{"compound": "MoSeTe", "space_group": "P63mc, hexagonal", "method": "r²SCAN", "directional harmonic mean hole mass ⟨1/mh*⟩⁻¹ [m_e]": 0.989}
{"compound": "Cd4P6ICl", "space_group": "C2", "method": "GGA-PBE", "directional harmonic mean hole mass ⟨1/mh*⟩⁻¹ [m_e]": 0.516, "Hill shear modulus [GPa]": 23.85, "modulus of elasticity (Hill average) [GPa]": 60.30, "frequency of the highest optical mode at Γ in the computed cell [cm^-1]": 449.8, "ΔH_mix relative to Cd2P3Cl (C2/c) and Cd2P3I (C2/c) [meV atom⁻¹]": 2.853, "νH": 0.264}
{"compound": "Zr3HfBa4S12", "space_group": "P-1, triclinic", "method": "rev-vdW-DF2", "remark": "doubtful", "directional harmonic mean hole mass ⟨1/mh*⟩⁻¹ [m_e]": 0.373}
{"compound": "GaAlSc2N4", "space_group": "Cm, monoclinic", "method": "GGA-PBE", "directional harmonic mean hole mass ⟨1/mh*⟩⁻¹ [m_e]": 0.424, "Hill shear modulus [GPa]": 122.8, "modulus of elasticity (Hill average) [GPa]": 305.3, "frequency of the highest optical mode at Γ in the computed cell [cm^-1]": 669.6, "ΔH_mix relative to ScAlN2 (C2/m) and ScGaN2 (C2/m) [meV atom⁻¹]": 2.995, "νH": 0.243}
{"compound": "TiBr4", "space_group": "P2/c", "method": "vdW-DF-cx", "remark": "doubtful", "directional harmonic mean hole mass ⟨1/mh*⟩⁻¹ [m_e]": 0.825}
{"compound": "In2BrI", "space_group": "Amm2, orthorhombic", "method": "r²SCAN+rVV10", "directional harmonic mean hole mass ⟨1/mh*⟩⁻¹ [m_e]": 0.290}
{"compound": "Sn2GeSi3N8", "space_group": "Pm, monoclinic", "method": "GGA-PBE", "remark": "doubtful", "directional harmonic mean hole mass ⟨1/mh*⟩⁻¹ [m_e]": 2.161}
{"compound": "orthorhombic germanium(II) sulfide", "method": "optB88-vdW", "directional harmonic mean hole mass ⟨1/mh*⟩⁻¹ [m_e]": 0.504, "experimental value": "hole mass 1.59 m_e (orthorhombic layered, along b, 77 K, ARPES)"}
{"compound": "SnHfTi2O8", "space_group": "P3m1", "method": "MS2", "directional harmonic mean hole mass ⟨1/mh*⟩⁻¹ [m_e]": 1.587}
{"compound": "HfPtS2Se2", "space_group": "Pm", "method": "GGA-PBEsol", "directional harmonic mean hole mass ⟨1/mh*⟩⁻¹ [m_e]": 0.785}
{"compound": "Lu2Si4TaNbO16", "space_group": "P-4m2, tetragonal", "method": "r²SCAN+rVV10", "directional harmonic mean hole mass ⟨1/mh*⟩⁻¹ [m_e]": 2.411}
{"compound": "ZnKCsS2O6", "space_group": "R3m, rhombohedral", "method": "GGA-PBEsol", "remark": "doubtful", "directional harmonic mean hole mass ⟨1/mh*⟩⁻¹ [m_e]": 4.820}